With r2SCAN, we obtain for Sr7MgSi4 (P-43m) (remark: doubtful: the cell and its end members may not have kept one structure) an energy of mixing from Mg2Si and Sr2Si in the Fm-3m structure of 49.22 meV/atom.
Calculations on MnFeNi10 (C2/m) with PBEsol yield a net magnetic moment of 0.99 μB per atom.
Experimentally, YNiBi (F-43m) at ambient pressure has a hole mass of 0.4 m_e (powder, 300 K, density-of-states mass from Seebeck and Hall data). With r2SCAN, we obtain for half-Heusler YNiBi (under 4 GPa) a hole mass (harmonic mean over directions) of 0.190 m_e.
With MS-PBEl, we obtain for Ge2ZrTiO8 (Cmm2) a calculated band gap of 2.19 eV.
Calculations on BaZnBO3F (P-6) with r2SCAN+D3(BJ)-ATM yield a lowest optical phonon at the zone centre (negative if imaginary) of 121.5 cm⁻¹, a mean electronic relative permittivity of 2.907, a long-wavelength refractive index (mean over directions) of 1.705 and a birefringence (extraordinary less ordinary index) of -0.044.
Calculations on La2Rh4ZnGe3 (P-4m2) with PBEsol yield an elastic constant C33 of 180.2 GPa, an elastic constant C44 of 44.71 GPa, a Poisson's ratio (Hill average) of 0.384, a longitudinal speed of sound in a polycrystal of 4.601 km/s, a transverse speed of sound in a polycrystal of 2.001 km/s and an elastic Debye temperature of 256.2 K.
With EAM (force field), we obtain for γ-TiCu (P4/nmm) (+3% [100]/[001] shear strain) a lowest optical phonon at the zone centre (negative if imaginary) of 164.7 cm⁻¹.
Calculations on cubic Mn2RuSn (F-43m) (ε_biax = -1.5% in the (111) plane) with HSE06 yield a lowest optical phonon at the zone centre (negative if imaginary) of 141.6 cm⁻¹.
With PBEsol, we obtain for CaIn4Zn2 (I4/mmm) a lowest optical phonon at the zone centre (negative if imaginary) of -26.87 cm⁻¹.
With M06, we obtain for CuInAl3GaO8 (R3m) (ε_biax = -0.5% in the (0001) plane) a calculated smallest direct gap of 2.241 eV.
Calculations on Ti4Bi2Sb5As (Amm2) (ε_biax = -2.4% in the (010) plane) with HSEsol yield a volume of 20.0 Å³ per atom.
With HSE06, we obtain for Rb2PdH6 (Fm-3m) a calculated band gap of 4.50 eV.
With r2SCAN, we obtain for Mn3Pb (P63/mmc) (remark: doubtful; without LO-TO splitting) a highest zone-center phonon frequency of 208 cm⁻¹.
Calculations on Sc2NbSiO7 (Cm) with PET-OMat-S (machine-learned potential) yield a volume of 13.3 Å³ per atom.
Calculations on LiScC (F-43m) with PBE0 yield a calculated smallest direct gap of 2.368 eV.
Calculations on ZrV3P2 (I4mm) with LDA yield a volume of 13.6 Å³ per atom.
Calculations on Hf3Zn (Pm-3m) with LDA yield a volume of 18.5 Å³ per atom.
With WC, we obtain for MgZn3Se3Te (P3m1) a shear modulus (Hill average) of 22.00 GPa, a Young's modulus (Hill average) of 58.36 GPa, an elastic constant C11 of 87.57 GPa, an elastic constant C12 of 42.98 GPa and an elastic constant C13 of 34.84 GPa.
With LDA, we obtain for In2Te (P-3m1) a volume of 28.0 Å³ per atom.
Calculations on Sc2GaN3 (C2/c) (constrained to the Sc2InN3 lattice) with HSE06 yield a calculated band gap of 2.14 eV.
Calculations on CdI2-type VI2 (+3% uniaxial strain parallel to [1-100]) with MACE-MPA-0+D3(BJ) (machine-learned potential) yield a volume of 33.0 Å³ per atom.
With DD-r2SCANH, we obtain for InAlMo2O8 (P-3m1) a calculated band gap of 5.18 eV.
Calculations on Ti4WCo5 (P4/mmm) with HSE06 (remark: doubtful) yield a net magnetic moment of 0.56 μB per atom.
With rVV10, we obtain for NiSi2 (P4/mmm) (remark: without LO-TO splitting) a highest zone-center phonon frequency of 448 cm⁻¹.